Within RPBE, Li<sub>2</sub>AgAl (Fm-3m) (using the Li<sub>2</sub>AgSn cell parameters) (remark: without LO-TO splitting) is found to have a highest phonon wavenumber at q = 0 (without LO–TO splitting) of 317 cm^-1.
In the lab, YPO4 (I41/amd) shows a highest zone-centre phonon of 1056 cm⁻¹ (295 K, micro-Raman). xenotime yttrium phosphate was studied in PBEsol (remark: without LO-TO splitting), where its highest phonon wavenumber at q = 0 (without LO–TO splitting) equals 1031 cm^-1.
SnGe (I-4m2) was studied in GFN1-xTB (tight binding), where its average volume per atom equals 20.0 Å3/atom.
Within PET-MAD-S 1.6 (machine-learned potential), Al2PAs (P-4m2) (+1.2% biaxial strain in the (001) plane) is found to have an energy relative to the unstrained structure of 2.280 meV per atom and a mean biaxial stress (tension positive) of 1.353 GPa.
MgZn<sub>3</sub>O<sub>4</sub> (Pmm2) (uniaxial [100] strain of -1.6%) was studied in rigid-ion Morse (force field), where its average volume per atom equals 11.7 Å3/atom.
In4TeSeS2 (P3m1) was studied in PBE+D3(BJ) (remark: doubtful: the gap is so narrow that the bands may be inverted), where its harmonic mean of the directional hole effective masses equals 0.252 m_e.
In experiments on unstrained SrTiO3 (cubic perovskite, Pm-3m), the highest zone-centre phonon is 544 cm⁻¹ (single crystal, 300 K, infrared ellipsometry). cubic strontium titanate (uniaxial [001] strain of +1%) was studied in PET-OMat-S (machine-learned potential) (remark: without LO-TO splitting), where its highest phonon wavenumber at q = 0 (without LO–TO splitting) equals 510 cm^-1.
MnCoPd<sub>3</sub>Pt<sub>3</sub> (Pmm2) (shear strain of +6.75% between the [010] and [100] directions) was studied in PBE, where its DOS within ~0.2 eV of E<sub>F</sub> equals 1.107 states/eV per atom, its spin polarisation near the Fermi level equals -31.36 %, its maximum spin magnetic moment on a single atom equals 3.857 Bohr magnetons, its energy relative to the unstrained structure equals 22.85 meV per atom and its shear component of the stress tensor equals 7.302 GPa.
As measured, unstrained Ti3Al (P63/mmc) has a volume of 16.72 Å³/atom (300 K, diffraction). Within r2SCAN, Ti3Al (P63/mmc) (-0.5% uniaxial strain along [0001]) is found to have an average volume per atom of 16.5 Å3/atom.
Within rev-vdW-DF2, Mg2CuGeO4 (Cm) (+1.5% uniaxial strain along [001]) is found to have an average volume per atom of 10.5 Å3/atom.
Within PBE, Sn<sub>3</sub>Ge<sub>3</sub>N<sub>8</sub> (R-3m) is found to have an average volume per atom of 11.9 Å3/atom.
WMoTe4 (C2/m) (+1.6% uniaxial strain along [001], other dimensions held) was studied in rev-vdW-DF2, where its energy relative to the unstrained structure equals 2.433 meV per atom and its σ (uniaxial, tension positive) equals 1.955 GPa.
MgZnO<sub>2</sub> (R-3m) was studied in PBE (remark: without LO-TO splitting), where its highest phonon wavenumber at q = 0 (without LO–TO splitting) equals 522 cm^-1.
osbornite (titanium nitride) (+2% (001) biaxial strain) was studied in GFN1-xTB (tight binding) (remark: without LO-TO splitting), where its highest phonon wavenumber at q = 0 (without LO–TO splitting) equals 327 cm^-1.
As measured, InAs0.50Sb0.50 (alloy, zinc blende, F-43m) has a band gap of 0.11 eV (film, 5 K, magneto-infrared transmission). In<sub>2</sub>SbAs (P-4m2) was studied in PBE0, where its computed bandgap energy equals 0.81 eV.
O₆RuSnSr₂ (I4/m) was studied in r2SCAN+rVV10, where its magnetization M equals 0.20 μB/atom.
Mg<sub>2</sub>LaTaO<sub>6</sub> (R-3) (+2% biaxial strain parallel to (0001), zero out-of-plane strain) was studied in PBEsol, where its average nearest-neighbour interatomic distance equals 2.068 Å, its shortest bond length from La to its first coordination sphere equals 2.431 Å and its maximum first-shell bond length around lanthanum equals 2.431 Å.
Within PBEsol, CoNi2Al2 (Imm2) is found to have an enthalpy of formation of -0.26 eV atom⁻¹.
Ti<sub>8</sub>C<sub>5</sub> (R-3m) (-1% (11-20) biaxial strain) was studied in PBEsol, where its relative change in the (11-20) interplanar spacing equals 0.513 %.
Within LDA+U, Mn5SbO12 (C2/m) (+1.2% biaxial strain in the (001) plane) is found to have a maximum spin magnetic moment on a single atom of 3.447 Bohr magnetons.
Within PBE, PbGeMoO6 (P312) is found to have a harmonic mean of the directional hole effective masses of 0.636 m_e, a G<sub>VRH</sub> of 36.01 GPa, a VRH Young's modulus of 95.96 GPa, an elastic constant C<sub>11</sub> of 204.0 GPa and an elastic constant C<sub>12</sub> of 118.7 GPa.
Within PBE, a two-dimensional (2D) nanosheet of MoReS<sub>4</sub> is found to have a DOS within ~0.2 eV of E<sub>F</sub> of 0.561 states/eV per atom.
Within PBE+U, Sr<sub>2</sub>MnNiO<sub>5</sub> (Ima2) is found to have an average volume per atom of 13.9 Å3/atom.
Within PET-OMAD-S (machine-learned potential), Ba<sub>2</sub>ZrHfO<sub>6</sub> (P4/mmm) (at p = 8 GPa) is found to have an average volume per atom of 13.8 Å3/atom.